PET-OMat-S (machine-learned potential) gives B2NAs in P3m1 (at the lattice parameters of B2NP) an isotropic shear modulus μ (Hill approximation) of 127.0 GPa, an E_Hill of 328.5 GPa, an elastic modulus C11 of 368.2 GPa, an elastic modulus C12 of 165.1 GPa, an elastic modulus C13 of 173.6 GPa and an elastic modulus C33 of 719.8 GPa.
rigid-ion Morse (force field) gives ZrGeO4 in P21/c an isotropic shear modulus μ (Hill approximation) of 135.3 GPa, an E_Hill of 346.8 GPa, a Poisson's ratio (Voigt–Reuss–Hill average) of 0.281, a speed of sound (longitudinal, polycrystalline) of 8.815 km s⁻¹, a S-wave velocity of the polycrystalline material of 4.861 km s⁻¹ and a ΘD (elastic) of 724.9 K.
MACE-MPA-0 (machine-learned potential) gives WMoN2 in Cc (remark: doubtful) an isotropic shear modulus μ (Hill approximation) of 223.2 GPa, an E_Hill of 574.4 GPa, a Poisson's ratio (Voigt–Reuss–Hill average) of 0.286, a speed of sound (longitudinal, polycrystalline) of 7.614 km s⁻¹, a S-wave velocity of the polycrystalline material of 4.165 km s⁻¹ and a ΘD (elastic) of 643.3 K.
SevenNet-l3i5 (machine-learned potential) predicts that VCo3Si4 in R3 has an isotropic shear modulus μ (Hill approximation) of 71.83 GPa, an E_Hill of 191.9 GPa, an elastic modulus C11 of 282.4 GPa, an elastic modulus C12 of 141.6 GPa, an elastic modulus C13 of 151.4 GPa and an elastic modulus C33 of 304.8 GPa.
GFN1-xTB (tight binding) predicts that SiGe in P3m1 has an isotropic shear modulus μ (Hill approximation) of 37.67 GPa, an E_Hill of 96.96 GPa, an elastic modulus C11 of 130.3 GPa, an elastic modulus C12 of 53.16 GPa, an elastic modulus C13 of 42.49 GPa and an elastic modulus C33 of 145.9 GPa.
GGA-PBE predicts that zinc-blende GaSb in F-43m has an isotropic shear modulus μ (Hill approximation) of 28.60 GPa, an E_Hill of 70.74 GPa, an elastic modulus C11 of 72.02 GPa, an elastic modulus C12 of 31.21 GPa, an elastic modulus C44 of 35.85 GPa and a Poisson's ratio (Voigt–Reuss–Hill average) of 0.237. When GaSb (F-43m) is measured, the shear modulus is 35.4 GPa (zincblende, isotropic polycrystal average), the Young's modulus is 76 GPa (cubic, 298 K), the C11 is 88.5 GPa (ZnS type, single crystal, adiabatic), the C12 is 40.27 GPa, the C44 is 43.22 GPa (single crystal, 300 K) and the Poisson's ratio is 0.248 (isotropic average of measured elastic constants).
SevenNet-l3i5+D3(BJ) (machine-learned potential) predicts that InGaSe2 in R3m has an isotropic shear modulus μ (Hill approximation) of 12.36 GPa, an E_Hill of 32.45 GPa, an elastic modulus C11 of 67.82 GPa, an elastic modulus C12 of 33.74 GPa, an elastic modulus C13 of 10.30 GPa and an elastic modulus C33 of 37.01 GPa.
MACE-MPA-0 (machine-learned potential) gives Ta2VN3 in P-6 an isotropic shear modulus μ (Hill approximation) of 68.28 GPa, an E_Hill of 187.4 GPa, an elastic modulus C11 of 330.2 GPa, an elastic modulus C12 of 248.1 GPa, an elastic modulus C13 of 150.2 GPa and an elastic modulus C33 of 437.8 GPa.
SevenNet-l3i5 (machine-learned potential) predicts that Li2MgGeO4 in C2/m has an isotropic shear modulus μ (Hill approximation) of 54.44 GPa and an E_Hill of 140.2 GPa.
PET-MAD-S 1.6 (machine-learned potential) predicts that TaWMoAs3 in Amm2 has an isotropic shear modulus μ (Hill approximation) of 109.0 GPa, an E_Hill of 271.8 GPa, a Poisson's ratio (Voigt–Reuss–Hill average) of 0.247, a speed of sound (longitudinal, polycrystalline) of 5.322 km s⁻¹, a S-wave velocity of the polycrystalline material of 3.086 km s⁻¹ and a ΘD (elastic) of 399.9 K.
PET-OMat-S (machine-learned potential) predicts that HfSnS4 in Pc has an isotropic shear modulus μ (Hill approximation) of 36.30 GPa, an E_Hill of 94.52 GPa, a Poisson's ratio (Voigt–Reuss–Hill average) of 0.302, a speed of sound (longitudinal, polycrystalline) of 4.740 km s⁻¹, a S-wave velocity of the polycrystalline material of 2.526 km s⁻¹ and a ΘD (elastic) of 306.0 K.
MACE-MPA-0 (machine-learned potential) gives PtNi3Ge4 in P21/m an isotropic shear modulus μ (Hill approximation) of 47.79 GPa and an E_Hill of 126.9 GPa.
MACE-MPA-0 (machine-learned potential) predicts that ScAl3O6 in Pm has an isotropic shear modulus μ (Hill approximation) of 39.67 GPa, an E_Hill of 108.7 GPa, a Poisson's ratio (Voigt–Reuss–Hill average) of 0.370, a speed of sound (longitudinal, polycrystalline) of 7.476 km s⁻¹, a S-wave velocity of the polycrystalline material of 3.398 km s⁻¹ and a ΘD (elastic) of 517.2 K.
MACE-MPA-0+D3(BJ) (machine-learned potential) gives InScZnO4 in R3m an isotropic shear modulus μ (Hill approximation) of 49.05 GPa, an E_Hill of 131.7 GPa, an elastic modulus C11 of 225.1 GPa, an elastic modulus C12 of 138.8 GPa, an elastic modulus C13 of 83.66 GPa and an elastic modulus C33 of 201.9 GPa.
PET-MAD-S 1.6 (machine-learned potential) gives TiMoAl6 in Cmmm an isotropic shear modulus μ (Hill approximation) of 98.25 GPa, an E_Hill of 228.2 GPa, a Poisson's ratio (Voigt–Reuss–Hill average) of 0.161, a speed of sound (longitudinal, polycrystalline) of 7.620 km s⁻¹, a S-wave velocity of the polycrystalline material of 4.843 km s⁻¹ and a ΘD (elastic) of 640.8 K.
SevenNet-l3i5 (machine-learned potential) predicts that Zr3Co3Ge2Si in P-6 has an isotropic shear modulus μ (Hill approximation) of 57.60 GPa, an E_Hill of 154.3 GPa, an elastic modulus C11 of 216.2 GPa, an elastic modulus C12 of 113.2 GPa, an elastic modulus C13 of 139.9 GPa and an elastic modulus C33 of 231.2 GPa.
PET-MAD-S 1.6 (machine-learned potential) predicts that Rb2CuBiCl6 in P4/mmm has an isotropic shear modulus μ (Hill approximation) of 11.80 GPa, an E_Hill of 31.36 GPa, an elastic modulus C11 of 61.93 GPa, an elastic modulus C12 of 17.25 GPa, an elastic modulus C13 of 19.92 GPa and an elastic modulus C33 of 41.26 GPa.
MACE-MPA-0 (machine-learned potential) predicts that HfNbO4 in Pmn21 has an isotropic shear modulus μ (Hill approximation) of 15.81 GPa, an E_Hill of 44.73 GPa, a Poisson's ratio (Voigt–Reuss–Hill average) of 0.415, a speed of sound (longitudinal, polycrystalline) of 4.902 km s⁻¹, a S-wave velocity of the polycrystalline material of 1.871 km s⁻¹ and a ΘD (elastic) of 230.7 K.
r²SCAN gives CdZnTe2 in P3m1 an isotropic shear modulus μ (Hill approximation) of 18.29 GPa, an E_Hill of 48.18 GPa, an elastic modulus C11 of 67.70 GPa, an elastic modulus C12 of 32.86 GPa and an elastic modulus C13 of 26.87 GPa.
GGA-PBEsol gives hexagonal ZnSe an isotropic shear modulus μ (Hill approximation) of 27.95 GPa, an E_Hill of 73.28 GPa, an elastic modulus C11 of 104.5 GPa, an elastic modulus C12 of 49.56 GPa and an elastic modulus C13 of 37.63 GPa. In experiments on ZnSe (F-43m), the shear modulus is 29.1 GPa and the Young's modulus is 70 GPa (polycrystal, CVD).
DFT-LDA gives AlGa2As3 in P3m1 an isotropic shear modulus μ (Hill approximation) of 44.86 GPa, an E_Hill of 111.9 GPa, a Poisson's ratio (Voigt–Reuss–Hill average) of 0.247, an empirically estimated Vickers hardness of 6.773 GPa and a speed of sound (longitudinal, polycrystalline) of 5.242 km s⁻¹.
DFT-LDA gives HfSSe in P3m1 an isotropic shear modulus μ (Hill approximation) of 29.41 GPa, an E_Hill of 71.74 GPa, an elastic modulus C11 of 142.2 GPa, an elastic modulus C12 of 29.16 GPa and an elastic modulus C13 of 10.48 GPa.
MACE-MPA-0 (machine-learned potential) predicts that C in Ia-3 has an isotropic shear modulus μ (Hill approximation) of 523.4 GPa, an E_Hill of 1082 GPa, a total energy with respect to the P63/mmc structure of 692.4 meV per atom, a Poisson's ratio (Voigt–Reuss–Hill average) of 0.034, an empirically estimated Vickers hardness of 79.03 GPa and a speed of sound (longitudinal, polycrystalline) of 17.28 km s⁻¹. Experimentally, C (cubic, Fd-3m) has a longitudinal speed of sound of 18.2 km/s. Experimentally, C (diamond, Fd-3m) has a shear modulus of 535.7 GPa (isotropic polycrystal average), a Young's modulus of 1141 GPa (natural diamond), a Poisson's ratio of 0.07 (indenter) and a Knoop hardness of 78.45 GPa (natural).
PET-OMAD-S (machine-learned potential) gives Ta3WSi4C8 in I-4m2 an isotropic shear modulus μ (Hill approximation) of 70.50 GPa, an E_Hill of 190.2 GPa, an elastic modulus C11 of 337.7 GPa, an elastic modulus C12 of 114.3 GPa, an elastic modulus C13 of 165.8 GPa and an elastic modulus C33 of 325.3 GPa.